{"formula": "GaIn3Cd2O8", "sg": "#166", "xc": "DFT (PBEsol)", "formation energy [eV per atom]": -1.57}
{"formula": "rock-salt NaBr", "sg": "Fm-3m", "xc": "DFT (PBEsol)", "theoretical minimum direct band gap [eV]": 4.080, "lab value": "band gap = 7.1 eV"}
{"formula": "ordered Mg0.5Zn0.5O", "sg": "#12", "case": "uniaxial strain ε = -1% along [001]", "xc": "revPBE", "theoretical minimum direct band gap [eV]": 2.620, "lab value": "Mg0.5Zn0.5O (alloy, P63mc): band gap = 4.5 eV (film)"}
{"formula": "NaLiTaNbO6", "sg": "R3", "case": "+0.5% uniaxial strain along [1-100]", "xc": "PET-MAD-S 1.6 (machine-learned potential)", "cell volume per atom [Å³ per atom]": 11.4}
{"formula": "ordered HgS0.5Se0.5", "sg": "#166", "xc": "DFT-LDA", "bulk modulus K [GPa]": 83}
{"formula": "InAg", "sg": "#187", "case": "(11-20) in-plane biaxial strain of +1%", "xc": "DFT (PBEsol)", "a [Å]": 3.199, "unit-cell edge length c [Å]": 4.567, "D_calc [g cm⁻³]": 9.277, "⟨d_NN⟩ [Å]": 2.924, "shortest Ag–neighbor distance in the first coordination shell [Å]": 2.924, "maximum first-shell Ag–neighbour separation r_max [Å]": 3.199}
{"formula": "zinc-blende BP", "sg": "F-43m", "xc": "DFT (PBEsol)", "a [Å]": 4.521, "D_calc [g cm⁻³]": 3.003, "⟨d_NN⟩ [Å]": 1.958, "lab value": "a = 4.538 Å, density = 2.966 g/cm³ (diamond-like)"}
{"formula": "PtRu7", "sg": "#123", "xc": "DFT-LDA", "density of states within about 0.2 eV of the Fermi energy [states/eV per atom]": 1.756, "spin polarization near the Fermi level [%]": 0.55, "largest on-site spin moment [μ_B]": 0.401}
{"formula": "rutile GeO2", "sg": "P42/mnm", "case": "+1.5% biaxial strain in the (110) plane", "xc": "rigid-ion Morse (force field)", "remark": "without LO-TO splitting", "highest phonon wavenumber at q = 0 (without LO–TO splitting) [cm^-1]": 952, "lab value": "unstrained GeO2 (rutile, P42/mnm): highest zone-centre phonon = 870 cm⁻¹ (single crystal, nonpolarized backscattering Raman)"}
{"formula": "Ba2SeS", "sg": "P4/mmm", "case": "+3.6% biaxial strain in the (001) plane", "xc": "MACE-MPA-0+D3(BJ) (machine-learned potential)", "cell volume per atom [Å³ per atom]": 36.5}
{"formula": "ordered In0.5Ga0.5N", "sg": "#156", "case": "(11-20) in-plane biaxial strain of -3%", "xc": "GFN1-xTB (tight binding)", "cell volume per atom [Å³ per atom]": 14.5}
{"formula": "AlGa2P2As", "sg": "#156", "xc": "HSE06@PBE", "theoretical electronic band gap [eV]": 1.93}
{"formula": "A15 IrTi3", "sg": "#223", "case": "(111) in-plane biaxial strain of -2%", "xc": "DFT (PBE)", "density of states within about 0.2 eV of the Fermi energy [states/eV per atom]": 1.261, "energy relative to the unstrained structure [meV atom⁻¹]": 2.512, "direction-averaged in-plane stress σ_ip (positive for tension) [GPa]": -2.924}
{"formula": "ordered In0.75Ga0.25As", "sg": "#160", "xc": "PBE+D3(BJ)", "remark": "doubtful: it includes the strain energy of another functional's geometry", "formation energy [eV per atom]": -0.18}
{"formula": "NbTa5C6", "sg": "#12", "case": "uniaxial [100] strain of +1.6%, laterally clamped", "xc": "PET-OMAD-S (machine-learned potential)", "energy relative to the unstrained structure [meV atom⁻¹]": 3.892, "longitudinal stress in uniaxial tension (+) or compression (−) [GPa]": 7.079}
{"formula": "SnSi3", "sg": "R3m", "case": "+1.5% biaxial strain in the (0001) plane", "xc": "GFN1-xTB (tight binding)", "cell volume per atom [Å³ per atom]": 24.6}